Benchmark for CrB-type TaB

Superconducting temperature. In the lab it is 4 K. Calculations give 0 K with r2SCAN meta-GGA, 0 K with anisotropic Eliashberg theory in r2SCAN, 0 K with PBEsol + spin-orbit coupling and 0 K with isotropic Eliashberg theory in r2SCAN.

Band gap. In the lab it is 0 eV (a metal, no gap). Calculations give 0.00 eV with HSEsol, 0.00 eV with DFT (PBE), 0.00 eV with rSCAN, 0.00 eV with BLYP, 0.00 eV with PBEsol+SOC, 0.00 eV with TM, 0.00 eV with DFT (PBEsol), 0.00 eV with RPBE, 0.00 eV with mTASK, 0.00 eV with revPBE, 0.00 eV with r2SCAN+D3(BJ), 0.00 eV with DFT-LDA, 0.00 eV with HSE06 hybrid DFT and 0.00 eV with r2SCAN meta-GGA.

Volume. Experiment gives 11.21 Å³/atom (diffraction). Calculations give 11.19 Å³/atom with HSE06 hybrid DFT, 11.36 Å³/atom with DFT (PBE), 11.34 Å³/atom with MACE-MPA-0 (machine-learned potential), 11.11 Å³/atom with PET-OMAD-S (machine-learned potential), 11.36 Å³/atom with BEEF-vdW, 11.07 Å³/atom with SOGGA, 11.1 Å³/atom with DFT (PBEsol), 11.23 Å³/atom with PET-MAD-S 1.6 (machine-learned potential), 11.23 Å³/atom with r2SCAN meta-GGA, 10.88 Å³/atom with DFT-LDA, 11.17 Å³/atom with r2SCAN+rVV10, 11.23 Å³/atom with rev-vdW-DF2, 11.39 Å³/atom with CHGNet 0.3.0 (machine-learned potential) and 11.21 Å³/atom with MS-B86bl.